Stillinger-Weber (force field) run on HgCd4S5 [No. 160] finished: V/N = 25 Å3/atom
GGA-PBEsol run on MgZnSe2 [No. 156], +0.8% biaxial strain parallel to (0001) finished: V/N = 24 Å3/atom
PET-OMAD-S (machine-learned potential) run on CsMgBi [No. 129] finished: V/N = 37 Å3/atom
CHGNet 0.3.0 (machine-learned potential) run on TiBiFe2O6 [No. 146], +1% biaxial strain parallel to (0001) finished: V/N = 12 Å3/atom
GGA-PBEsol run on cobalt pentlandite (Co9S8), -2% [001] uniaxial strain finished: V/N = 13 Å3/atom [expt.: unstrained Co9S8 (Fm-3m): volume = 14.39 Å³/atom (diffraction)]
GGA-PBE run on Pr4Ni2GaGe4 [No. 12] finished: V/N = 22 Å3/atom
GGA-PBEsol run on Hf3Zr4C2N5 [No. 107] finished: V/N = 12 Å3/atom
PET-OMAD-S (machine-learned potential) run on CuZnO2 [Cm], at 12 GPa finished: V/N = 11 Å3/atom
MACE-MPA-0 (machine-learned potential) run on NiRu [No. 123] finished: V/N = 12 Å3/atom
rev-vdW-DF2 run on Ni2PAsSe6 [Cm] finished: V/N = 21 Å3/atom
PET-MAD-S 1.6 (machine-learned potential) run on KSn3P3 [No. 62], -2.4% [010] uniaxial strain finished: V/N = 29 Å3/atom
rigid-ion Morse (force field) run on BaCaTi2O6 [P4/mmm] finished: V/N = 12 Å3/atom
PET-OMat-S (machine-learned potential) run on Cu2InGaO4 [No. 164], +1.6% biaxial strain parallel to (10-10) finished: V/N = 13 Å3/atom
GGA-PBE run on PbFe2ZrO6 [No. 146], -1% [0001] uniaxial strain finished: V/N = 12 Å3/atom
CHGNet 0.3.0 (machine-learned potential) run on barium zinc oxysulfide [No. 63], +2.4% biaxial strain parallel to (100) finished: V/N = 21 Å3/atom [expt.: unstrained BaZnOS (Cmcm): volume = 19.47 Å³/atom (240 K, diffraction)]
GGA-PBEsol run on FePt3 [No. 123], under 3 GPa pressure finished: V/N = 14 Å3/atom [expt.: FePt3 (Pm-3m) at ambient pressure: volume = 14.42 Å³/atom (diffraction)]
PET-OMAD-S (machine-learned potential) run on GeGa2Te4 [No. 119] finished: V/N = 27 Å3/atom
PET-OMat-S (machine-learned potential) run on perovskite strontium ferrate(IV) finished: V/N = 12 Å3/atom
GGA-PBEsol run on calcite-type AlBO3 [R-3c] finished: V/N = 8 Å3/atom [expt.: volume = 7.91 Å³/atom (diffraction)]
GGA-PBE run on HfSnSe4 [No. 82] finished: V/N = 35 Å3/atom
PBE+D3 run on Al2SeS [No. 160] finished: V/N = 23 Å3/atom
r²SCAN run on AuAg2Cu2In7 [No. 3] finished: V/N = 21 Å3/atom
DFT-LDA run on PbGeO2 [P4/nmm] finished: V/N = 16 Å3/atom
DFT-LDA run on MgNiZn [Imma], at 3 GPa finished: V/N = 13 Å3/atom
SevenNet-0 (machine-learned potential) run on cubic PbHfO3 [Pm-3m] finished: V/N = 14 Å3/atom [expt.: PbHfO3 (Pbam): volume = 13.97 Å³/atom (diffraction)]
PET-OMat-S+D3(BJ) (machine-learned potential) run on Zn2SeTe [No. 156], -2.4% [0001] uniaxial strain finished: V/N = 25 Å3/atom
GGA-PBE run on inverse spinel triiron tetraoxide, -1.2% [111] uniaxial strain (remark: not the ground state; doubtful: the cells may be in different spin or electronic states, so their differences needn't come from the stated change) finished: V/N = 11 Å3/atom [expt.: unstrained Fe3O4 (Fd-3m): volume = 10.57 Å³/atom (diffraction)]
GGA-PBE run on yttrium orthoniobate [No. 115] finished: V/N = 12 Å3/atom [expt.: YNbO4 (C2/c): volume = 12.22 Å³/atom (diffraction)]
PET-OMat-S (machine-learned potential) run on rock salt titanium(III) nitride, -0.75% biaxial strain parallel to (110) finished: V/N = 10 Å3/atom [expt.: unstrained TiN (Fm-3m): volume = 9.51 Å³/atom (diffraction)]
GGA-PBE run on cubic barium zirconium oxide, under 3 GPa pressure finished: V/N = 15 Å3/atom [expt.: BaZrO3 (Pm-3m) at ambient pressure: volume = 14.73 Å³/atom (diffraction)]
r²SCAN run on GeSi7 [No. 38] finished: V/N = 20 Å3/atom
PBE+D3 run on AuInSeTe [No. 156], under 4 GPa pressure finished: V/N = 29 Å3/atom